Calculated properties

monoclinic CoCuS₂ in P2₁/m, No. 11 by B1WC -> volume 16 Å³/atom
orthorhombic ScYN₂ in Cmmm, No. 65 by PET-OMAD-S (machine-learned potential) -> volume 13 Å³/atom
trigonal MgKPCl₆ in P312, No. 149 by DFT (PBEsol) -> volume 27 Å³/atom
trigonal Cu₂InLaO₄ in P3̄m1, No. 164 by r2SCAN meta-GGA -> volume 16 Å³/atom
tetragonal GaZn₂Ca₃ in P4/mmm, No. 123 by WC -> volume 23 Å³/atom
TiNbSiC in P63mc by r²SCAN+SOC -> volume 13 Å³/atom
tetragonal CuAg₂SbS₄ in I4̄2m, No. 121 by HSE06 hybrid DFT -> volume 23 Å³/atom
rhombohedral Al₃In₂Sb₅ in R3m, No. 160 by DFT (PBEsol) -> volume 31 Å³/atom
orthorhombic ZnLu₂Sb in Amm2, No. 38 by r2SCAN meta-GGA -> volume 24 Å³/atom
cubic MnCrNb₂ in Fm3̄m, No. 225, +2% uniaxial strain parallel to [001] by HSE06 hybrid DFT -> volume 14 Å³/atom
NbMo7 in P4/mmm by r²SCAN+D3(BJ)+SOC -> volume 16 Å³/atom
GaAl3N3Sb in P3m1 by BEEF-vdW -> volume 15 Å³/atom
rhombohedral Hg₃Mg₂Se₃Te₂ in R3m, No. 160, (0001) in-plane biaxial strain of -1.5% by HSE06 hybrid DFT -> volume 30 Å³/atom
rhombohedral Sr₄Te₃ in R3̄m, No. 166, +1% uniaxial strain parallel to [112̄0] by r2SCAN meta-GGA -> volume 42 Å³/atom
4H-SiC by DFT (PBEsol) -> volume 10 Å³/atom; vs experiment: SiC (27-layer polytype, R3m): volume 10.34 Å³/atom (diffraction)
monoclinic Zn₃Mg₂O₅ in Cm, No. 8 by HSE06 hybrid DFT -> volume 12 Å³/atom
orthorhombic ZnCdGeO₄ in Imma, No. 74 by DFT (PBEsol) -> volume 12 Å³/atom
CuNb2Sb3 in P-4m2 by PET-OMAD-S (machine-learned potential) -> volume 19 Å³/atom
tetragonal SnCu₂MgTe₄ in P4̄2m, No. 111 by PET-OMat-S (machine-learned potential) -> volume 31 Å³/atom
B1 InN, -1.5% uniaxial strain parallel to [110] by GFN1-xTB (tight binding) -> volume 14 Å³/atom; vs experiment: unstrained InN (P63mc): volume 15.39 Å³/atom (diffraction)
CdHgZn3Se5 in Imm2 by Stillinger-Weber (force field) -> volume 25 Å³/atom
tetragonal Ti₂Si in I4/mcm, No. 140 by r²SCAN+SOC -> volume 15 Å³/atom
rhombohedral Be₂Cd₃SSe₄ in R3m, No. 160 by DFT (PBEsol) -> volume 23 Å³/atom
hexagonal La₂AgC₃O₉F in P6̄m2, No. 187 by r2SCAN meta-GGA -> volume 12 Å³/atom
Ge4Se3Te in Cmmm by r²SCAN+SOC -> volume 23 Å³/atom
orthorhombic Ga₂Ru in Fddd, No. 70, (100) in-plane biaxial strain of -2% by DFT (PBEsol) -> volume 13 Å³/atom
tetragonal Zn₂RuLa₃ in P4/mmm, No. 123 by SevenNet-l3i5 (machine-learned potential) -> volume 25 Å³/atom
orthorhombic MoCr₂Nb₂Ta in Cmmm, No. 65 by DFT-LDA -> volume 15 Å³/atom
TaAs in I41md, +0.5% uniaxial strain along [001] by SevenNet-0+D3(BJ) (machine-learned potential) -> volume 17 Å³/atom
rhombohedral Al₄Co in R3̄m, No. 166 by DFT-LDA -> volume 14 Å³/atom
tetragonal Ir₂CaBP in I4mm, No. 107 by MS-B86bl -> volume 16 Å³/atom
tetragonal SnInCu₂Pd₂ in I4mm, No. 107 by r2SCAN meta-GGA -> volume 17 Å³/atom